First-principles data

Within PBE, tetragonal TaMoC2 (space group P4/mmm) is found to have a mass per unit volume of 11.54 g/cm³, an average nearest-neighbor distance of 2.212 Å, a unit-cell edge length a of 3.128 Å, a lattice constant c of 4.428 Å and a mean Mo-site bond distance (CN = 6) of 2.212 Å. Within PBE, rhombohedral In5Al2N7 (space group R-3m) is found to have a mass per unit volume of 7.350 g/cm³, an average nearest-neighbor distance of 2.254 Å, a unit-cell edge length a of 3.201 Å, a lattice constant c of 55.46 Å and a mean In-site bond distance (CN = 6) of 2.318 Å. Within PBEsol, cubic ordered In0.5Al0.5Sb (space group F-43m) is found to have a mass per unit volume of 5.049 g/cm³, an average nearest-neighbor distance of 2.709 Å, a unit-cell edge length a of 12.66 Å and a mean Sb-site bond distance (CN = 4) of 2.742 Å. Within PBE, orthorhombic VNbTe5 (space group Amm2) is found to have a mass per unit volume of 5.283 g/cm³, an average nearest-neighbor distance of 2.694 Å, a unit-cell edge length a of 5.436 Å, a b of 5.365 Å, a lattice constant c of 16.86 Å and a mean V-site bond distance (CN = 6) of 2.741 Å. trigonal AlBAs2 (space group P3m1) was studied in PBE+D3(BJ), where its mass per unit volume equals 4.448 g/cm³, its average nearest-neighbor distance equals 2.198 Å, its unit-cell edge length a equals 3.430 Å and its mean As-site bond distance (CN = 3) equals 2.259 Å. Within PBE, tetragonal ordered Hf0.5Zr0.5Se2 (space group P4/nbm) is found to have a mass per unit volume of 6.731 g/cm³, an average nearest-neighbor distance of 2.654 Å, a unit-cell edge length a of 6.663 Å, a lattice constant c of 6.508 Å and a mean Se-site bond distance (CN = 2) of 2.731 Å. rhombohedral SrAl2SnO6 (space group R32) was studied in PBEsol, where its mass per unit volume equals 5.687 g/cm³, its average nearest-neighbor distance equals 1.962 Å, its unit-cell edge length a equals 5.264 Å, its lattice constant c equals 13.01 Å and its mean Sn-site bond distance (CN = 3) equals 2.049 Å. Experimentally, PtBi2 (pyrite, Pa-3) has a density of 13.526 g/cm³ (298 K). Within r²SCAN, trigonal PtBi2 (space group P-3m1) is found to have a mass per unit volume of 12.26 g/cm³, an average nearest-neighbor distance of 2.769 Å, a unit-cell edge length a of 4.166 Å, a lattice constant c of 5.525 Å and a shortest distance between platinum and a neighbouring atom of 2.769 Å. Within PBE, Li8Se3O (space group Pm-3m) is found to have a mass per unit volume of 2.782 g/cm³, an average nearest-neighbor distance of 2.329 Å, a unit-cell edge length a of 5.689 Å and a mean Se-site bond distance (CN = 8) of 2.539 Å. Within PBEsol, monoclinic Rb2O6IBr (space group Cm) is found to have a mass per unit volume of 4.428 g/cm³, a unit-cell edge length a of 6.375 Å, a b of 6.218 Å, a lattice constant c of 8.971 Å, a β (conventional cell) of 92.06 degrees and a mean Rb-site bond distance (CN = 12) of 3.185 Å. rhombohedral ordered Mg0.5Cd0.5Se (space group R3m) was studied in LDA, where its mass per unit volume equals 4.684 g/cm³, its average nearest-neighbor distance equals 2.556 Å, its unit-cell edge length a equals 4.204 Å, its lattice constant c equals 20.47 Å and its mean Cd-site bond distance (CN = 4) equals 2.593 Å. Measurements on BeO (P63mc) find a density of 3.02 g/cm³ (wurtzite, ceramic, 298 K) and a = 2.698, c = 4.377 Å (bromellite (zincite type), 299 K, X-ray diffraction). Within PBE, wurtzite BeO is found to have a mass per unit volume of 2.966 g/cm³, an average nearest-neighbor distance of 1.655 Å, a unit-cell edge length a of 2.711 Å, a lattice constant c of 4.402 Å and a shortest distance between beryllium and a neighbouring atom of 1.655 Å. In experiments on PbO2 (P42/mnm), the density is 9.4 g/cm³ (298 K) and a = 4.946, c = 3.379 Å (rutile). Within PBEsol, PbO2 (space group P42/mnm) is found to have a mass per unit volume of 8.460 g/cm³, an average nearest-neighbor distance of 1.778 Å, a unit-cell edge length a of 4.379 Å, a lattice constant c of 4.897 Å and a mean Pb-site bond distance (CN = 6) of 2.490 Å. Within PBEsol, tetragonal Sr2MgWSe6 (space group I4/m) is found to have a mass per unit volume of 5.795 g/cm³, an average nearest-neighbor distance of 2.635 Å, a unit-cell edge length a of 6.769 Å, a lattice constant c of 10.72 Å and a mean Se-site bond distance (CN = 2) of 2.575 Å. Within PBEsol, HgBe7S6Te2 (space group P3m1) is found to have a mass per unit volume of 4.263 g/cm³, an average nearest-neighbor distance of 2.153 Å, a unit-cell edge length a of 3.635 Å, a lattice constant c of 24.21 Å and a mean Be-site bond distance (CN = 4) of 2.216 Å. FeCo2S4 (space group C2/m) was studied in PBE, where its mass per unit volume equals 5.113 g/cm³, its average nearest-neighbor distance equals 2.244 Å, its unit-cell edge length a equals 11.64 Å, its b equals 3.301 Å, its lattice constant c equals 5.853 Å and its β (conventional cell) equals 119.3 degrees. tetragonal Ta3As5 (space group P4/mmm) was studied in r²SCAN, where its mass per unit volume equals 11.19 g/cm³, its average nearest-neighbor distance equals 2.776 Å, its unit-cell edge length a equals 4.603 Å, its lattice constant c equals 6.426 Å and its mean As-site bond distance (CN = 12) equals 2.947 Å. Within PBEsol, tetragonal ordered AuGa1.5Al1.5 (space group P-4m2) is found to have a mass per unit volume of 8.455 g/cm³, an average nearest-neighbor distance of 2.827 Å, a unit-cell edge length a of 3.998 Å, a lattice constant c of 8.406 Å and a mean Au-site bond distance (CN = 12) of 2.876 Å. Rb2NaSbCl6 (space group Fm-3m) was studied in r²SCAN, where its mass per unit volume equals 2.901 g/cm³, its average nearest-neighbor distance equals 2.866 Å, its unit-cell edge length a equals 10.65 Å and its mean Na-site bond distance (CN = 6) equals 2.694 Å. Within PBE, rhombohedral GaAlNP (space group R3m) is found to have a mass per unit volume of 3.689 g/cm³, an average nearest-neighbor distance of 2.050 Å, a unit-cell edge length a of 3.550 Å, a lattice constant c of 17.53 Å and a mean P-site bond distance (CN = 4) of 2.300 Å. tetragonal LiAgF2 (space group I-42d) was studied in PBEsol, where its mass per unit volume equals 5.105 g/cm³, its average nearest-neighbor distance equals 1.975 Å, its unit-cell edge length a equals 5.328 Å, its lattice constant c equals 7.004 Å and its shortest distance between silver and a neighbouring atom equals 2.349 Å. rhombohedral Y2LuScO6 (space group R3) (23% unlike-species pairs, R3 ordering) was studied in PBE, where its mass per unit volume equals 5.971 g/cm³, its average nearest-neighbor distance equals 2.163 Å, its unit-cell edge length a equals 5.652 Å and its lattice constant c equals 29.78 Å. When LaNi2Si2 (I4/mmm) is measured, a = 4.112, c = 9.712 Å (polycrystal, Guinier powder X-ray diffraction). LaNi2Si2 (space group I4/mmm) was studied in PBE, where its mass per unit volume equals 6.310 g/cm³, its average nearest-neighbor distance equals 2.517 Å, its unit-cell edge length a equals 4.121 Å, its lattice constant c equals 9.683 Å and its mean Ni-site bond distance (CN = 4) equals 2.352 Å. tetragonal ZrMoO5 (space group I4mm) (at p = 12 GPa) was studied in PBEsol, where its mass per unit volume equals 4.263 g/cm³, its average nearest-neighbor distance equals 1.813 Å, its minimum first-shell coordination distance d_min of O equals 1.693 Å, its first-shell O bond distance (max.) equals 1.986 Å and its volume change equals -22.31 %. Measurements on unstrained Cu12As4S13 (tetrahedrite, I-43m) find a density of 4.642 g/cm³ (298 K, X-ray diffraction). Within PBEsol, Cu12As4S13 (space group I-43m) (-1% biaxial strain in the (001) plane) is found to have a mass per unit volume of 4.872 g/cm³, an average nearest-neighbor distance of 2.225 Å, a minimum first-shell coordination distance d_min of Cu of 2.198 Å, a first-shell Cu bond distance (max.) of 2.259 Å and a lattice strain perpendicular to the (001) planes of 1.413 %. Within PBEsol, Ga2SbCl (space group R-3m) is found to have a mass per unit volume of 5.123 g/cm³, an average nearest-neighbor distance of 2.838 Å, a unit-cell edge length a of 4.148 Å, a lattice constant c of 19.36 Å and a mean Ga-site bond distance (CN = 6) of 2.892 Å. hexagonal Ti2AlAs3 (space group P-6m2) was studied in PBEsol, where its mass per unit volume equals 5.533 g/cm³, its average nearest-neighbor distance equals 2.581 Å, its unit-cell edge length a equals 3.565 Å, its lattice constant c equals 9.475 Å and its mean Ti-site bond distance (CN = 6) equals 2.579 Å. trigonal ScBN2 (space group P-3m1) was studied in rev-vdW-DF2, where its mass per unit volume equals 3.518 g/cm³, its average nearest-neighbor distance equals 1.844 Å, its unit-cell edge length a equals 2.935 Å, its lattice constant c equals 10.61 Å and its mean Sc-site bond distance (CN = 3) equals 1.929 Å. tetragonal AlSi2NbO8 (space group I-4m2) was studied in r²SCAN, where its mass per unit volume equals 4.342 g/cm³, its average nearest-neighbor distance equals 1.678 Å, its unit-cell edge length a equals 6.236 Å, its lattice constant c equals 5.980 Å and its mean Al-site bond distance (CN = 8) equals 2.107 Å. tetragonal Ti2PtCu (space group P4mm) was studied in PBEsol, where its mass per unit volume equals 10.05 g/cm³, its average nearest-neighbor distance equals 2.610 Å, its unit-cell edge length a equals 3.165 Å, its lattice constant c equals 5.847 Å and its mean Pt-site bond distance (CN = 14) equals 2.837 Å. When AlAs (zincblende, F-43m) is measured, the density is 3.76 g/cm³. Within PBEsol, rock-salt AlAs (space group Fm-3m) is found to have a mass per unit volume of 4.669 g/cm³, an average nearest-neighbor distance of 2.627 Å, a unit-cell edge length a of 5.253 Å and a shortest distance between aluminum and a neighbouring atom of 2.627 Å. NaSbCl2I2 (space group P3m1) was studied in PBE+D3(BJ), where its mass per unit volume equals 4.232 g/cm³, its average nearest-neighbor distance equals 2.918 Å, its unit-cell edge length a equals 4.671 Å, its lattice constant c equals 9.746 Å and its mean Na-site bond distance (CN = 6) equals 3.299 Å.